Simulation summary

With HSE06, we obtain for a slab model of the (110) surface of GaGe2Bi (slab thickness of about 8 Å) a calculated band gap of 0.00 eV.

With LDA, we obtain for monoclinic ordered Mg4AuCu2Al0.5Ga0.5 [P2/m] a calculated band gap of 0.00 eV.

With r2SCAN+SOC, we obtain for the (010) facet of orthorhombic ordered W0.5Mo0.5Ge2 [Cmmm] (16.4 Å thin film) a calculated band gap of 0.00 eV.

With HSE06, we obtain for monoclinic V9Ir [C2/m] a calculated band gap of 0.00 eV.

Calculations on cubic Ag3Te [Pm-3m] with r2SCAN yield a calculated band gap of 0.00 eV.

Calculations on cubic SrCaAuAg [F-43m] with rVV10 yield a calculated band gap of 0.00 eV.

Calculations on rhombohedral La2MnGaO6 [R-3] with r2SCAN+rVV10 yield a calculated band gap of 0.00 eV.

Calculations on a slab model of the (11-20) surface of KIrF6 (≈8-Å-thick layer with the outermost F substituted by Br, indices in the ordered crystal's lattice basis) with PBEsol yield a calculated band gap of 0.30 eV.

Calculations on the (10-10) facet of rhombohedral PdRuF6 [R-3] (7.2 Å thin film) with optB88-vdW yield a calculated band gap of 0.00 eV.

Calculations on the (10-10) facet of hexagonal BaNi2Ge [P6_3/mmc] (7.1 Å thin film) with HSE06 yield a calculated band gap of 0.00 eV.

With HSE06, we obtain for the (10-10) surface of BaRuV2O8 [P-3m1] (9.5 Å film) (remark: doubtful) a calculated band gap of 0.92 eV.

Calculations on orthorhombic BaRu2O6 [Pbam] with mBEEF yield a calculated band gap of 0.00 eV.

With M06-SX, we obtain for cubic SnTe a calculated band gap of 0.30 eV. Experimentally, SnTe (Fm-3m) has a band gap of 0.3 eV (rock-salt, 0 K, direct).

With r2SCAN+D3(BJ), we obtain for a sheet of Ga2Se3 [C2/m] (1 layer) a calculated band gap of 1.63 eV. In the lab, bulk Ga2Se3 (phase not stated) shows a band gap of 1.9 eV.

With r2SCAN, we obtain for monoclinic RhNiPt3 [Cm] a calculated band gap of 0.00 eV.

Calculations on the (10-10) facet of hexagonal TaAu5 [P-62m] (4.3 Å thin film) with HSE12s yield a calculated band gap of 0.00 eV.

Calculations on a slab model of the (11-20) surface of BaAuGe (≈9-Å-thick layer with the outermost Ba substituted by La, indices in the ordered crystal's lattice basis) with PBEsol yield a calculated band gap of 0.00 eV.

Calculations on the (11-20) facet of rhombohedral YZnAsO [R-3m] (9.8 Å thin film) with HSE06 yield a calculated band gap of 1.68 eV. As measured, bulk YZnAsO (P4/nmm) has a band gap of 1.9 eV (optical).

Calculations on monoclinic YScMn2CSi2 [Cm] with r2SCAN yield a calculated band gap of 0.00 eV.

With r2SCAN, we obtain for the (001) facet of orthorhombic Ni4ZnO5 [Immm] (21.9 Å thin film) (remark: not the ground state) a calculated band gap of 0.15 eV.

Calculations on orthorhombic La2AgAu [Pmn2_1] with r2SCAN yield a calculated band gap of 0.00 eV.

With HISS, we obtain for tetragonal Ir5Pt [P4/mmm] a calculated band gap of 0.00 eV.

Calculations on the (100) facet of orthorhombic NaIO3 [Pnma] (9.6 Å thin film) with HSEsol yield a calculated band gap of 5.04 eV.

Calculations on cubic Mo3As [Pm-3n] with SG4 yield a calculated band gap of 0.00 eV.